{"compound": "MgZnO2", "space_group": "P4/mmm", "system": "(110) surface, 4.3 Å film", "method": "DFT (PBE)", "mean distance to the nearest neighbour [Å]": 2.126, "distance between the film's outermost nuclei [Å]": 2.284, "shortest distance between two atoms [Å]": 2.106}
{"compound": "Al4As3Sb", "space_group": "R3m", "system": "(11-20) surface, 6.2 Å film", "method": "DFT (PBE)", "computed band gap [eV]": 0.15}
{"compound": "CoNi2Al3", "space_group": "#164", "system": "(10-10) face, 7.0 Å thick", "method": "PET-MAD-S 1.6 (machine-learned potential)", "surface energy [J/m2]": 2.22}
{"compound": "ordered NaCl0.6I0.4", "space_group": "#12", "system": "(100) face, 18.4 Å thick", "method": "DFT (PBEsol)", "electron affinity [eV]": 3.13}
{"compound": "rhombohedral lithium niobate", "space_group": "#161", "method": "vdW-DF2", "volume [Å³/atom]": 11.4, "measured": "volume 10.63 Å³/atom (293 K, diffraction)"}
{"compound": "BiSbSeTe2", "space_group": "#8", "system": "Br dopant on a Te site (BrTe) (site 1 of 4), 1 of 12 replaced", "method": "r²SCAN+rVV10", "remark": "doubtful: it includes the strain energy of another functional's geometry", "substitution energy [eV]": -0.26}
{"compound": "Al3PAsSb", "space_group": "#156", "system": "(11-20) face, 4.1 Å thick", "method": "DFT (PBE)", "mean distance to the nearest neighbour [Å]": 2.405, "distance between the film's outermost nuclei [Å]": 3.039, "shortest distance between two atoms [Å]": 2.309}
{"compound": "ordered PbS0.5Se0.25Te0.25", "space_group": "#2", "method": "HSE06@PBE", "computed widest gap near the Fermi level [eV]": 0.758, "computed gap between filled and empty levels [eV]": 0.758}
{"compound": "Li2In2SeS3", "space_group": "C2", "system": "P substituting for S (site 2 of 2), 8.33% P", "method": "DFT (r2SCAN)", "computed widest gap near the Fermi level [eV]": 1.148, "computed gap between filled and empty levels [eV]": 0.728}
{"compound": "LiC6", "space_group": "#191", "system": "(10-10) face, 3.7 Å thick", "method": "MS2", "work function [eV]": 6.33}
{"compound": "Ga2AlP3", "space_group": "#2", "method": "DFT (PBEsol)", "computed widest gap near the Fermi level [eV]": 0.651, "computed gap between filled and empty levels [eV]": 0.651}
{"compound": "WGe2", "space_group": "I4/mmm", "system": "neutral Ge vacancy, 27-atom cell, Ge-rich", "method": "DFT (PBEsol)", "formation energy [eV]": 1.59}
{"compound": "TiVCo2Si2", "space_group": "#31", "system": "(100) face, 7.2 Å thick", "method": "DFT (PBEsol)", "work function [eV]": 4.61}
{"compound": "cuprostibite (dicopper antimonide)", "method": "SCAN", "density of states within about 0.4 eV of the Fermi level [states/eV per atom]": 0.276}
{"compound": "K2CuTiS4", "space_group": "#187", "system": "Se dopant on a S site (SeS) (next to 3 Cu), 1 of 16 replaced", "method": "DFT (PBEsol)", "density of states within about 0.4 eV of the Fermi level [states/eV per atom]": 0.464, "spin polarisation near the Fermi level [%]": -19.68, "net spin moment of the cell [μB]": 3.31, "largest spin moment on one atom [μB]": 0.283}
{"compound": "LaNiBN", "space_group": "#129", "method": "DFT (LDA)", "remark": "doubtful: it includes the strain energy of another functional's geometry", "formation energy [eV/atom]": -1.13}
{"compound": "KNaAlGaTe4", "space_group": "I222", "method": "DFT (PBE)", "electron effective mass [m_e]": 0.29}
{"compound": "chalcopyrite BeSnAs2", "system": "(110) face, 11.9 Å thick", "method": "DFT (PBEsol)", "electron affinity [eV]": 4.62}
{"compound": "CuInO2", "space_group": "R3m", "system": "(11-20) surface, 5.2 Å film", "method": "DFT (PBE)", "mean distance to the nearest neighbour [Å]": 1.960, "distance between the film's outermost nuclei [Å]": 3.594, "shortest distance between two atoms [Å]": 1.855}
{"compound": "ordered BaZr0.5Ti0.5O3", "space_group": "#123", "method": "DFT (PBE)", "remark": "doubtful: it includes the strain energy of another functional's geometry", "formation energy [eV/atom]": -3.16}
{"compound": "ordered Cd0.5Zn0.5S", "space_group": "#36", "system": "-2% biaxial strain in the (10-10) plane, indexed on the ordered cell", "method": "hybrid DFT (HSE06)", "computed widest gap near the Fermi level [eV]": 2.562, "computed gap between filled and empty levels [eV]": 2.562}
{"compound": "Cd3SeS2", "space_group": "Imm2", "method": "DFT (r2SCAN)", "volume [Å³/atom]": 26.5}
{"compound": "ordered Zr0.5Ti0.5Se2", "space_group": "#10", "system": "nanosheet, 3 monolayers", "method": "PBE+D3(BJ)", "work function [eV]": 5.36}
{"compound": "Bi3SbO2S4", "system": "nanosheet", "method": "DFT (PBEsol)", "energy of mixing from Sb2OS2 and Bi2OS2 as such sheets [meV/atom]": -17.98}